RPBE gives alpha-Li$_2$O (compare: elements) a volume V from the Hammer–Hansen–Nørskov functional (RPBE) of 8.63 Å^3/atom and a ΔE$_f$ (RPBE) of -1.712 eV atom⁻¹. In experiments on it, the volume is 8.22 Å³/atom (diffraction) and the formation enthalpy is -599.1 kJ/mol (anti-CaF2 type).
r²SCAN gives Mn$_5$FeIr$_2$Ge in Pmn2$_1$, No. 31 a calculated density of 10.68 g/cm3, an energy relative to the most stable decomposition products of 88 meV atom⁻¹, an atomisation energy per atom of 4.57 eV atom⁻¹ and an electronic DOS g(E$_F$) of 0.54 per eV per atom.
r²SCAN predicts that Sr$_2$OsO$_5$ in C2/c, No. 15 has an average volume per atom of 16 Å^3/atom.
r²SCAN gives Tl2SiS3 in P-1 a net magnetization of 0.0 μ_B/atom.
r2SCAN+rVV10 gives TlBiCd$_3$Te$_5$ in R3m, No. 160 an enthalpy of formation of -0.4 eV atom⁻¹.
r²SCAN predicts that ordered Cs$_{0.5}$Rb$_{1.5}$O in P-4m2, No. 115 has a calculated density of 4.32 g/cm3, an energy relative to the most stable decomposition products of 26 meV atom⁻¹ and an atomisation energy per atom of 2.48 eV atom⁻¹.
r2SCAN+U predicts that Co$_2$AsO$_6$ in Pnnm, No. 58 has an enthalpy of formation of -1.1 eV atom⁻¹.
GGA-PBEsol predicts that MgNi2Sn in Fm-3m has an enthalpy of formation of -0.3 eV atom⁻¹.
r²SCAN gives TmMn$_4$Ge$_2$ in Cmmm, No. 65 a calculated density of 7.44 g/cm3, an energy relative to the most stable decomposition products of 55 meV atom⁻¹ and an electronic DOS g(E$_F$) of 0.43 per eV per atom.
r²SCAN predicts that WTc$_2$C$_3$ in P-62m, No. 189 has a net magnetization of 0.0 μ_B/atom.
DFT-LDA predicts that RhNb$_3$S$_6$ in P6$_3$22, No. 182 has a calculated density of 5.80 g/cm3 and an electronic DOS g(E$_F$) of 0.31 per eV per atom.
r²SCAN predicts that NaBeAs in P-6m2, No. 187 has a net magnetization of 0.0 μ_B/atom.
HSE predicts that CdCl2-type CdBr2 in R-3m has a calculated E$_g$ of 4.0 eV. In the lab, it shows a band gap of 4.47 eV.
r²SCAN predicts that BaTiO$_3$ in R-3m, No. 166 has a calculated density of 5.74 g/cm3 and an atomisation energy per atom of 6.42 eV atom⁻¹. In experiments on BaTiO3 (phase not stated), the density is 5.9 g/cm³ (described as isotropic).
r2SCAN+rVV10 predicts that SrV$_2$O$_6$ in C2/m, No. 12 has a bulk modulus B of 37 GPa.
a Pourbaix diagram (r2SCAN, with tabulated energies of ions and oxides) gives ullmannite-type BiIrSe a max. dissolved or volatilized atom fraction (O and H not counted, pH 7, E = −0.7 to 0.7 V) of 33 %, a Pilling–Bedworth ratio for the O-containing solids formed at the material's least stable point from −0.7 to 0.7 V at pH 7 of 0.0 and a maximum Pourbaix decomposition energy at pH 7 from −0.7 to 0.7 V of 0.39 eV atom⁻¹.
GGA-PBE predicts that AcPo in Fm-3m, No. 225 has a calculated E$_g$ of 0.0 eV.
PBEsol, fully quasi-harmonic predicts that Ca3Zn5Ge in Imm2 has a PBEsol orientation-averaged coefficient of linear thermal expansion α at room temperature in the full quasiharmonic approximation of 23.2 ×10⁻⁶ K⁻¹.
r²SCAN predicts that Mg$_4$PbBi in P4/mmm, No. 123 has a calculated density of 5.08 g/cm3, an atomisation energy per atom of 2.11 eV atom⁻¹ and an electronic DOS g(E$_F$) of 0.463 per eV per atom.
r²SCAN gives SrCaHf$_2$O$_6$ in Pmn2$_1$, No. 31 (species: O2) an energy cost of O$_2$ loss of 11.81 eV per molecule and a first-stage gravimetric O$_2$ release capacity of 5.1 %.
r²SCAN gives MgCu2-type ZrFe$_2$ an average volume per atom of 15 Å^3/atom. As measured, ZrFe2 (Fd-3m) has a volume of 14.83 Å³/atom (diffraction).
r²SCAN gives Na4FeO3 in Cc an enthalpy of formation of -1.5 eV atom⁻¹. When it is measured, the formation enthalpy is -1206 kJ/mol (298 K, acid solution calorimetry).
r2SCAN+rVV10 gives Fr$_2$PdBr$_4$ in I4/mmm, No. 139 a net magnetization of 0.0 μ_B/atom.
r²SCAN predicts that Co2SbTe in P-6m2 has a net magnetization of 0.7 μ_B/atom.
r2SCANh predicts that Ba3Hf2GeO9 in P63/mmc has an enthalpy of formation of -3.3 eV atom⁻¹.
GGA-PBE predicts that AgAuP$_2$O$_6$ in C2, No. 5 has a net magnetization of 0.0 μ_B/atom.
r²SCAN predicts that YbFeGe in C2/m has a net magnetization of 0.0 μ_B/atom.
GGA-PBE gives Y$_5$Sn$_3$ in P6$_3$/mcm, No. 193 an average volume per atom of 29 Å^3/atom. When it is measured, the volume is 28.03 Å³/atom (diffraction).
r²SCAN predicts that Sr$_2$CdN$_2$ in I4/mmm, No. 139 has a calculated density of 5.16 g/cm3, an energy relative to the most stable decomposition products of 41 meV atom⁻¹ and an atomisation energy per atom of 3.39 eV atom⁻¹.
GGA-PBE gives KBa in P-6m2, No. 187 an average volume per atom of 69 Å^3/atom.
r2SCAN+U gives Ba$_8$Mn$_{13}$Pd$_3$O$_{40}$ in P-1, No. 2 a calculated density of 5.53 g/cm3 and an energy relative to the most stable decomposition products of 23 meV atom⁻¹.
HSE predicts that AgBiTe2 in R-3m has a calculated min. direct gap of 1.42 eV, a calculated density of 8.06 g/cm3 and an energy relative to the most stable decomposition products of 21 meV atom⁻¹. Experiment gives AgBiTe2 (rocksalt (B1), Fm-3m) a band gap of 0.3 eV. Experiment gives AgBiTe2 (room-temperature phase, hexagonal) a density of 8.3 g/cm³ (298 K, not thermodynamically stable, X-ray).